First-principles data

crystal; space group; functional; calculated band gap [eV]; measured
α-SnS; Pnma; HSE06 hybrid DFT; 1.2; band gap = 1.16 eV (orthorhombic (GeS-type, Pnma), single crystal, 20 K, x-polarised optical absorption)